DFT results

Sr2TiSnO6 in P4/mmm
functional: PBEsol
mean atomic volume: 12.6 Å³ per atom

ZrTiGeSi3 in C2
functional: PET-OMat-S (machine-learned potential)
mean atomic volume: 16.0 Å³ per atom

monoclinic ZrO2, -0.5% biaxial strain in the (010) plane
functional: rigid-ion Morse (force field)
mean atomic volume: 11.7 Å³ per atom
observed: unstrained ZrO2 (P21/c): volume = 11.73 Å³/atom (298 K, diffraction)

ZrTe2 in P-3m1
functional: rVV10
mean atomic volume: 31.2 Å³ per atom